DFT results

Calculations on Au(Al) (next to 8 Al and 4 Ti) in Al2Ti in I41/amd, no. 141 (1 in 16) with r²SCAN yield an energy of substitution of -0.29 eV.
With r²SCAN, we obtain for the (100) Na2FrSbS4 surface in I-42m, no. 121 (7.3 Å film) a specific surface energy of 0.24 J m⁻².
Calculations on WNiO4 in P21/c, no. 14 with GGA-PBEsol yield a calculated band-gap energy of 0.00 eV. Experimentally, WNiO4 (monoclinic wolframite, P2/c) has a band gap of 3.0 eV (powder, 300 K, optical absorption).
Calculations on neutral V(Zr) (site 1 of 4) in Zr7CN6 in C2/m, no. 12 (42-atom cell) with HSE yield a DOS near EF (about ±0.4 eV) of 0.221 states/eV per atom.
With HSE, we obtain for Pd2Te3 in R-3m a DOS near EF (about ±0.4 eV) of 0.469 states/eV per atom.
Calculations on Pt6PdSn in P4/mmm with r²SCAN+D3(BJ)+SOC yield a DOS near EF (about ±0.4 eV) of 0.904 states/eV per atom.
With HISS, we obtain for neutral V(Cd) (site 2 of 2) in Zn3Cd2Mg3O8 in Pm, no. 6 (32-atom cell) (remark: doubtful) a calculated largest eigenvalue gap in the neighborhood of the Fermi level of 1.668 eV.
With r²SCAN, we obtain for a neutral Mo vacancy in Mo2VO6 in P42/mnm (36-atom cell) a DOS near EF (about ±0.4 eV) of 0.295 states/eV per atom, a spin polarisation near the Fermi level of 28.13 %, a total magnetization of the cell of 4.854 μB and a largest local spin magnetic moment μ_spin of 1.301 μB.